Calculations on rock-salt UN with PBEsol yield a lattice constant a of 4.811 Å, a density of 15.03 g/cm³, a mean distance to the nearest neighbour of 2.406 Å and a mean distance from U to its 6 nearest neighbours of 2.406 Å. When it is measured, a = 4.88 Å (face-centred cubic) and the density is 14.3 g/cm³ (298 K).
With r2SCAN, we obtain for P substituting for As in La4BiAs2 (space group P21/m) (1 in 8) a lattice constant a of 4.433 Å, a lattice constant b of 14.56 Å, a lattice constant c of 7.506 Å, a mean distance from the doped site to its 6 nearest neighbours of 2.975 Å and a change in volume per atom of -0.551 %.
With HSE06, we obtain for sulfur replacing oxygen in Cs3TeO3F3 (space group R3, rhombohedral) (1/9 substitution) a lattice constant a of 6.903 Å, a lattice constant c of 16.95 Å, a mean distance from the doped site to its nearest neighbour of 2.318 Å and a change in volume per atom of 4.472 %.
With r2SCAN, we obtain for silver replacing indium in NbInO4 (space group P2/c, monoclinic) (1/4 substitution) a lattice constant a of 4.845 Å, a lattice constant b of 5.804 Å, a lattice constant c of 5.160 Å, a mean distance from the doped site to its 6 nearest neighbours of 2.175 Å and a change in volume per atom of -0.023 %.
Calculations on bismuth replacing tin (site 2 of 4) in Sn4TaS6Se4 (space group P3m1, trigonal) (1/12 substitution) with r2SCAN+D3(BJ) yield a lattice constant a of 3.680 Å, a lattice constant c of 30.30 Å, a mean distance from the doped site to its 6 nearest neighbours of 2.719 Å and a change in volume per atom of 0.792 %.
With r2SCAN, we obtain for Sn4Si2Ge5N (space group Amm2, orthorhombic) (well-separated dopants) a lattice constant a of 11.99 Å, a lattice constant b of 8.434 Å, a lattice constant c of 12.32 Å and a shortest distance between the two N atoms of 4.521 Å.
With r2SCAN, we obtain for mercury replacing zinc in ZnTi2N MAX phase (Hg doping level: 12.5%) a lattice constant a of 3.012 Å, a lattice constant c of 13.39 Å, a mean distance from the doped site to its 12 nearest neighbours of 2.937 Å and a change in volume per atom of 1.062 %.
With r2SCAN, we obtain for Y4As3Te (space group P63/mmc, hexagonal) a lattice constant a of 4.165 Å and a lattice constant c of 27.53 Å.
With r2SCAN, we obtain for TiNbO4 (space group Cm) a lattice constant a of 8.939 Å, a lattice constant b of 6.704 Å and a lattice constant c of 7.316 Å.
Calculations on cobalt replacing ruthenium in RuMo2V3 (space group P4/mmm, tetragonal) (1/4 substitution) with PBEsol yield a lattice constant a of 3.009 Å, a lattice constant c of 9.031 Å, a mean distance from the doped site to its 8 nearest neighbours of 2.591 Å and a change in volume per atom of -0.695 %.
Calculations on Sn substituting for Al in Ga3AlP3As (space group Pm) (1 in 4) with r2SCAN yield a lattice constant a of 6.418 Å, a lattice constant b of 3.934 Å, a lattice constant c of 6.747 Å, a mean distance from the doped site to its 4 nearest neighbours of 2.575 Å and a change in volume per atom of 1.810 %.
Calculations on yttrium replacing calcium in Sn4Cu3AgCa2 (space group C222, orthorhombic) (1/6 substitution) with r2SCAN yield a lattice constant a of 6.206 Å, a lattice constant b of 6.242 Å, a lattice constant c of 11.15 Å, a mean distance from the doped site to its 16 nearest neighbours of 3.440 Å and a change in volume per atom of -0.667 %.
Calculations on Ge substituting for Al (9-fold site) in La3NiAl5 (space group P31m) (1 in 15) with r2SCAN yield a lattice constant a of 7.273 Å, a lattice constant c of 4.489 Å, a mean distance from the doped site to its 9 nearest neighbours of 3.071 Å and a change in volume per atom of -0.399 %.
With HSE06, we obtain for polonium replacing selenium (next to 1 Be) in BeMgSe2 (space group Cm, monoclinic) (1/24 substitution) a lattice constant a of 12.93 Å, a lattice constant b of 3.881 Å, a lattice constant c of 6.973 Å, a mean distance from the doped site to its nearest neighbour of 2.470 Å and a change in volume per atom of 1.403 %.
With PBEsol, we obtain for rubidium replacing barium in NbHoBa2O6 (space group Fm-3m, cubic) (1/8 substitution) a lattice constant a of 8.371 Å, a mean distance from the doped site to its 12 nearest neighbours of 3.036 Å and a change in volume per atom of -0.885 %.
With r2SCAN, we obtain for ordered In0.125Ga0.875P (space group Amm2, orthorhombic) a lattice constant a of 7.797 Å, a lattice constant b of 7.794 Å and a lattice constant c of 11.00 Å.
With r2SCAN, we obtain for germanium replacing gallium (5-fold site) in Al4Ga3CuCa2 (space group C222, orthorhombic) (1/9 substitution) a lattice constant a of 5.946 Å, a lattice constant b of 5.938 Å, a lattice constant c of 10.91 Å, a mean distance from the doped site to its 5 nearest neighbours of 2.615 Å and a change in volume per atom of 0.153 %.
Calculations on Cd substituting for Au (11-fold site) in Au4Ag7 (space group P-6m2) (1 in 16) with r2SCAN yield a lattice constant a of 9.119 Å, a lattice constant c of 2.824 Å, a mean distance from the doped site to its 11 nearest neighbours of 2.864 Å and a change in volume per atom of 0.248 %.
Calculations on Pm2O3 (space group P-3m1, trigonal) with r2SCAN yield a lattice constant a of 3.806 Å and a lattice constant c of 5.975 Å. Measurements on it find a = 3.802, c = 5.954 Å (X-ray diffraction).
With r2SCAN, we obtain for CuAu2 (space group I4/mmm, tetragonal) a lattice constant a of 2.914 Å and a lattice constant c of 10.99 Å.
Calculations on gallium replacing zinc in ZnBr2 (space group I-42d, tetragonal) (1/10 substitution) with r2SCAN yield a lattice constant a of 5.838 Å, a lattice constant c of 10.77 Å, a mean distance from the doped site to its 4 nearest neighbours of 2.601 Å and a change in volume per atom of 1.597 %.
With r2SCAN, we obtain for PtRu6Ta5 (space group C2/m, monoclinic) a lattice constant a of 8.049 Å, a lattice constant b of 12.77 Å and a lattice constant c of 4.285 Å.
Calculations on YLa2Mg5 (space group C2/m, monoclinic) with PBEsol yield a lattice constant a of 7.279 Å, a lattice constant b of 7.289 Å and a lattice constant c of 8.906 Å.
With r2SCAN, we obtain for Rh substituting for Co in MgTaRuCo (space group F-43m) (1 in 8) a lattice constant a of 6.121 Å, a mean distance from the doped site to its 8 nearest neighbours of 2.676 Å and a change in volume per atom of 0.777 %.
Calculations on Hf3Se4 (space group C2/m, monoclinic) with r2SCAN yield a lattice constant a of 14.24 Å, a lattice constant b of 3.633 Å, a lattice constant c of 6.675 Å, a density of 9.205 g/cm³, a mean distance to the nearest neighbour of 2.674 Å and a β of the conventional cell of 117.2 °.
With PBEsol, we obtain for GaCoMn (space group I4mm, tetragonal) a lattice constant a of 2.959 Å, a lattice constant c of 8.280 Å, a density of 8.410 g/cm³, a mean distance to the nearest neighbour of 2.477 Å and a shortest distance between two atoms of 2.471 Å.
Calculations on BiAgF4 (space group P4/mmm, tetragonal) with r2SCAN yield a lattice constant a of 3.960 Å, a lattice constant c of 5.806 Å, a density of 7.166 g/cm³, a mean distance to the nearest neighbour of 2.405 Å and a mean distance from Bi to its 8 nearest neighbours of 2.379 Å.
Calculations on germanium replacing arsenic (site 2 of 5) in Al4Ga2As5Sb (space group Cm, monoclinic) (1/15 substitution) with r2SCAN yield a lattice constant a of 13.56 Å, a lattice constant b of 4.037 Å, a lattice constant c of 11.59 Å, a mean distance from the doped site to its 4 nearest neighbours of 2.423 Å and a change in volume per atom of 0.074 %.
Calculations on hafnium replacing niobium in MoNb (space group Pm-3m, cubic) (Hf doping level: 6.25%) with r2SCAN yield a lattice constant a of 3.224 Å, a mean distance from the doped site to its 8 nearest neighbours of 2.825 Å and a change in volume per atom of 0.409 %.
With r2SCAN+D3(BJ), we obtain for chlorine replacing tellurium in ordered MoSe1.5Te0.5 (space group P-6m2, hexagonal) (1/6 substitution) a lattice constant a of 3.337 Å, a lattice constant c of 26.52 Å, a mean distance from the doped site to its 3 nearest neighbours of 2.470 Å and a change in volume per atom of -1.374 %.
With r2SCAN, we obtain for Hf3AuCu2Zn3 (space group P31m) a lattice constant a of 6.940 Å and a lattice constant c of 3.535 Å.
Calculations on antimony replacing tin in ordered Sn0.125Ge0.25Si0.625 (space group Amm2, orthorhombic) (Sb doping level: 12.5%) with r2SCAN yield a lattice constant a of 3.966 Å, a lattice constant b of 7.978 Å, a lattice constant c of 11.31 Å, a mean distance from the doped site to its 4 nearest neighbours of 2.584 Å and a change in volume per atom of -0.044 %.